DFT results

r2SCAN meta-GGA run on Ba4Zn3Ga [Pmm2] finished: calculated bandgap energy = 0.0 eV
r2SCAN with independent particles and HSE06's gap, at 440 nm run on monoclinic Mg2ZnTe3 [#9], gap: HSE06, wavelength: 440, thickness: 500 finished: refractive index n at 440 nm (below the direct band gap) = 2.84, Δn at 440 nm (for hν < direct Eg) = 0.031
r2SCAN+U run on monoclinic CoO2 [#12] finished: atomic volume = 10 Å³ per atom [observed: CoO2 (Cm): volume 10.12 Å³/atom (diffraction)]
r2SCAN meta-GGA run on tetragonal La6Ir3Sn [#140] finished: K0 = 61 GPa
r2SCAN meta-GGA run on Ti2ZnB2 [Cmmm] finished: logarithmic moment ω_log of the Eliashberg spectral function at the r2SCAN level = 37.8 meV, λ⟨ω²⟩ (r2SCAN) = 529 meV²
r2SCAN meta-GGA run on orthorhombic Sm5Pt2Te2 [#64] finished: mean free path above which phonons carry half of the heat at 300 K (Boltzmann transport, r²SCAN) = 11.2 nm, fractional four-phonon contribution to the inverse lifetime of heat-carrying phonons at 300 K from Boltzmann transport theory at the r2SCAN level = 10.3 %, r2SCAN gain in phonon thermal conductivity at 300 K with all elements monoisotopic = 0.44 %
r2SCAN meta-GGA run on (210)-oriented cubic Ho2CdTe4 surface [#227] finished: surface energy σ = 0.5 J m-2
r2SCAN meta-GGA run on Y10Sn3Te3 [P-62m] finished: highest magnetic moment on any atom = 0.30 μ_B, magnetization = 0.08 T, absolute DOS spin polarization at EF = 1 %, lowest energy among non-FM spin configurations, referenced to FM = 8 meV per magnetic atom